First-principles data

formula  symmetry  theory  remark  result  experiment
LiTaTeO6  Imma  MACE-MPA-0 (machine-learned potential)  -  Hill shear modulus 72.69 GPa; E_VRH 177.3 GPa; Poisson's ratio (Hill) 0.220; aggregate compressional wave velocity V_P 6.405 km s⁻¹; polycrystalline transverse sound velocity 3.838 km s⁻¹; Debye temperature from elastic wave velocities 508.3 K  -
GaSb  -  DFT (PBEsol)  -  Hill shear modulus 31.12 GPa; E_VRH 77.90 GPa; E − E_WZ -11.31 meV per atom  shear modulus = 34.2 GPa (isotropic average of measured elastic constants), Young's modulus = 88 GPa (zincblende, isotropic polycrystal average)
Ge  -  Tersoff (force field)  -  Hill shear modulus 58.05 GPa; E_VRH 138.7 GPa; C11 138.5 GPa; C12 44.42 GPa; C44 66.83 GPa; Poisson's ratio (Hill) 0.195  shear modulus = 54.6 GPa, Young's modulus = 131.1 GPa (298 K), C11 = 126 GPa (cubic, single crystal), C12 = 48 GPa (cubic, single crystal, 298 K), C44 = 66.8 GPa (diamond cubic, single crystal, 298 K, n-type, 45 ohm cm), Poisson's ratio = 0.278 (diamond cubic, 125 to 375 K)
Pd₂CoRuSi₈  P2/m, monoclinic  PET-OMat-S (machine-learned potential)  doubtful: it relaxed to a cell whose proportions differ from the given one's by over 8%  Hill shear modulus 38.24 GPa; E_VRH 105.1 GPa; Poisson's ratio (Hill) 0.374; aggregate compressional wave velocity V_P 5.894 km s⁻¹; polycrystalline transverse sound velocity 2.641 km s⁻¹; Debye temperature from elastic wave velocities 359.0 K  -
NbRuCN  P6̄m2, hexagonal  PET-OMAD-S (machine-learned potential)  -  Hill shear modulus 51.88 GPa; E_VRH 146.0 GPa; C11 363.3 GPa; C12 278.9 GPa; C13 168.4 GPa; C33 401.6 GPa  -
tetragonal BiOBr  P4/nmm, tetragonal  PBE+D3(BJ)  -  Hill shear modulus 25.16 GPa; E_VRH 62.08 GPa; C11 116.9 GPa; C12 57.58 GPa; C13 22.91 GPa  -
cubic TiBaO₃  Pm3̄m, cubic  DFT (PBE)  -  Hill shear modulus 106.9 GPa; E_VRH 263.2 GPa; C11 283.2 GPa; C12 103.1 GPa; C44 119.9 GPa  Young's modulus = 120 GPa (cubic, ceramic, above Tc), C11 = 214 GPa (cubic), C12 = 140 GPa (cubic), C44 = 119 GPa (cubic); TiBaO3 (P4mm): shear modulus = 38 GPa (ceramic, 298 K, about 99% dense, ultrasonic)
GaInBAs₃  P3m1, trigonal  PET-OMAD-S (machine-learned potential)  -  Hill shear modulus 32.59 GPa; E_VRH 84.62 GPa; C11 106.0 GPa; C12 47.02 GPa; C13 42.24 GPa; C33 163.8 GPa  -
FeSi-type RuSi  -  MACE-MPA-0 (machine-learned potential)  -  Hill shear modulus 115.6 GPa; E_VRH 289.6 GPa; C11 300.4 GPa; C12 142.5 GPa; C44 149.3 GPa  -
FeLiO₂  R3̄m, rhombohedral  MACE-MPA-0 (machine-learned potential)  doubtful: the cell is unstable against strain in DFT  Hill shear modulus 60.00 GPa; E_VRH 153.3 GPa; C11 264.5 GPa; C12 89.01 GPa; C13 37.32 GPa; C33 199.2 GPa  -
PbGaTa₆  Pm3̄, cubic  PET-OMat-S (machine-learned potential)  -  Hill shear modulus 36.71 GPa; E_VRH 102.8 GPa; C11 241.7 GPa; C12 138.2 GPa; C44 29.09 GPa; Poisson's ratio (Hill) 0.401  -
TiTaPb₂O₆  Fm3̄m, cubic  MACE-MPA-0 (machine-learned potential)  -  Hill shear modulus 64.62 GPa; E_VRH 170.5 GPa; C11 241.9 GPa; C12 115.0 GPa; C44 65.42 GPa; Poisson's ratio (Hill) 0.319  -
Fe3Si  Pm-3m  MACE-MPA-0 (machine-learned potential)  -  Hill shear modulus 57.97 GPa; E_VRH 156.4 GPa; C11 189.5 GPa; C12 164.1 GPa; C44 138.2 GPa; Poisson's ratio (Hill) 0.349  Fe3Si (Fm-3m): shear modulus = 88 GPa (experimental value quoted from Rausch and Kayser), Young's modulus = 203.07 GPa
AlGa₃Sb₂As₂  P4̄m2, tetragonal  SevenNet-l3i5 (machine-learned potential)  -  Hill shear modulus 23.61 GPa; E_VRH 61.45 GPa; C11 84.52 GPa; C12 28.85 GPa; C13 40.20 GPa; C33 76.53 GPa  -
GaInBi₂O₆  P6̄m2, hexagonal  MACE-MPA-0 (machine-learned potential)  -  Hill shear modulus 44.75 GPa; E_VRH 120.8 GPa; C11 174.7 GPa; C12 110.3 GPa; C13 113.1 GPa; C33 188.1 GPa  -
Cs₂Se₃  Cmc2₁, orthorhombic  r2SCAN meta-GGA  -  Hill shear modulus 6.39 GPa; E_VRH 16.30 GPa; Poisson's ratio (Hill) 0.276; aggregate compressional wave velocity V_P 2.193 km s⁻¹; polycrystalline transverse sound velocity 1.220 km s⁻¹  -
Cs₂Se  P6₃/mmc, hexagonal  PBE+D3  -  Hill shear modulus 8.09 GPa; E_VRH 20.56 GPa; C11 29.40 GPa; C12 17.51 GPa; C13 6.19 GPa  -
Ge₃S₂Se  P3̄m1, trigonal  PET-MAD-S 1.6 (machine-learned potential)  -  Hill shear modulus 36.15 GPa; E_VRH 89.55 GPa; C11 102.8 GPa; C12 26.34 GPa; C13 42.24 GPa; C33 86.71 GPa  -
Ti₃Zr₃C₂N₄  Cm, monoclinic  PET-MAD-S 1.6 (machine-learned potential)  -  Hill shear modulus 163.9 GPa; E_VRH 398.4 GPa; Poisson's ratio (Hill) 0.215; aggregate compressional wave velocity V_P 8.539 km s⁻¹; polycrystalline transverse sound velocity 5.145 km s⁻¹; Debye temperature from elastic wave velocities 759.1 K  -
Al₈Cu₂Ni₅Ru  Cmmm, orthorhombic  PET-OMat-S (machine-learned potential)  -  Hill shear modulus 65.23 GPa; E_VRH 171.4 GPa; Poisson's ratio (Hill) 0.314; aggregate compressional wave velocity V_P 6.267 km s⁻¹; polycrystalline transverse sound velocity 3.264 km s⁻¹; Debye temperature from elastic wave velocities 468.5 K  -
Sn₂PbBaO₆  Pmm2, orthorhombic  MACE-MPA-0+D3(BJ) (machine-learned potential)  -  Hill shear modulus 78.43 GPa; E_VRH 195.5 GPa; Poisson's ratio (Hill) 0.246; aggregate compressional wave velocity V_P 5.425 km s⁻¹; polycrystalline transverse sound velocity 3.147 km s⁻¹; Debye temperature from elastic wave velocities 429.2 K  -
Sn₃Ge₃Si₄  Imm2, orthorhombic  DFT-LDA  -  Hill shear modulus 44.16 GPa; E_VRH 109.3 GPa; Poisson's ratio (Hill) 0.238; calculated Vickers hardness (empirical relation) 6.668 GPa; aggregate compressional wave velocity V_P 5.184 km s⁻¹; polycrystalline transverse sound velocity 3.039 km s⁻¹  -
MoNb2CN2  P-6m2  MACE-MPA-0 (machine-learned potential)  -  Hill shear modulus 105.7 GPa; E_VRH 286.2 GPa; C11 486.0 GPa; C12 244.1 GPa; C13 211.8 GPa; C33 625.9 GPa  -
In₃HfN₄  Pm3̄m, cubic  GFN1-xTB (tight binding)  -  Hill shear modulus 69.14 GPa; E_VRH 173.8 GPa; C11 252.1 GPa; C12 52.86 GPa; C44 53.94 GPa  -